Simulation summary

| Compound | Symmetry | System | Theory | Cell volume per atom [Å3/atom] | measured |
|---|---|---|---|---|---|
| ScGaAlN3 | P3m1 | - | DFT (PBEsol) | 9.7 | - |
| SrMnS3 | P6_3mc | - | DFT (PBE) | 20.9 | - |
| GaAlN2 | P3m1 | - | PET-OMat-S (machine-learned potential) | 11.2 | - |
| LaYAl2O6 | I-42m | +1.6% biaxial strain parallel to (001) | PET-OMat-S (machine-learned potential) | 11.0 | - |
| Ag2In3 | C2/m | at a pressure of 0.5 GPa | DFT (r2SCAN) | 21.7 | - |
| Bi2TiCoO6 | Fm-3m | - | SevenNet-l3i5 (machine-learned potential) | 12.3 | - |
| PdNi3Sn2Si2 | Pm | - | WC | 15.3 | - |
| Sr2ZrTiO6 | Amm2 | - | SevenNet-0+D3(BJ) (machine-learned potential) | 13.5 | - |
| Sn2S3Se | Cm | - | DFT-LDA | 22.6 | - |
| copper antimony disulfide | R3m | at a pressure of 8 GPa | DFT (r2SCAN) | 19.4 | CuSbS2 (Pnma) at ambient pressure: volume = 20.70 Å³/atom (diffraction) |
| LiSbS3 | R3c | - | DFT (PBEsol) | 19.8 | - |
| Gd2IrRh4B4 | Fmmm | - | PBE+U | 13.9 | - |
| Zr5SnN6 | C2/m | - | DFT (PBEsol) | 12.3 | - |
| PtNi3Al4 | R3 | +1% uniaxial strain along [0001] | DFT (PBEsol) | 12.7 | - |
| Ba2SrTi3O9 | Cmmm | - | DFT (PBEsol) | 12.3 | - |
| W2SSe3 | Pmn21 | -2.25% biaxial strain in the (001) plane | GFN1-xTB (tight binding) | 17.6 | - |
| LiHTa2O6 | R3 | at a pressure of 5 GPa | MACE-MPA-0 (machine-learned potential) | 9.7 | - |
| tetragonal magnesium fluoride | - | at a pressure of 5 GPa | PET-MAD-S 1.6 (machine-learned potential) | 10.3 | MgF2 (P42/mnm) at ambient pressure: volume = 10.73 Å³/atom (diffraction) |
| CZTSe | I-42m | +0.75% biaxial strain parallel to (100) | PBE+D3 | 23.5 | unstrained Cu2ZnSnSe4 (I-42m): volume = 22.93 Å³/atom (diffraction) |
| AlIn3P2As2 | Pm | - | DFT (PBE) | 26.6 | - |
| Si3As4 | P31c | - | DFT (r2SCAN) | 23.3 | - |
| Cd2Zn6S6TeSe | Pm | +3% biaxial strain in the (100) plane | DFT (PBEsol) | 22.8 | - |
| Li2PbIn | Fm-3m | - | DFT (r2SCAN) | 20.6 | - |
| wurtzite indium(III) antimonide | P6_3mc | uniaxially strained by +2.4% along [11-20] | PET-OMat-S (machine-learned potential) | 36.9 | unstrained InSb (F-43m): volume = 33.98 Å³/atom (diffraction) |
| KBiZr2O6 | Pmm2 | uniaxially strained by +3.6% along [010] | MACE-MPA-0 (machine-learned potential) | 15.3 | - |
| Ti2NbMoS8 | C2/m | - | GFN1-xTB (tight binding) | 17.5 | - |
| Mo2RuCuAl8 | Pmm2 | -1% biaxial strain parallel to (001) | PET-OMAD-S (machine-learned potential) | 17.3 | - |
| WMoS2Se2 | Pm | - | rev-vdW-DF2 | 19.2 | - |
| alpha-silicon nitride | - | +2.4% biaxial strain parallel to (0001) | PET-MAD-S 1.6+D3(BJ) (machine-learned potential) | 10.7 | unstrained Si3N4 (P31c): volume = 10.49 Å³/atom (diffraction) |
| HfTe2 | P-3m1 | - | optB88-vdW | 31.7 | - |
| SnGeSi2O8 | Imm2 | at a pressure of 10 GPa | rigid-ion Morse (force field) | 9.2 | - |
| NaAlTe2 | I4/mcm | uniaxially strained by +1.5% along [100] | SCAN | 29.0 | - |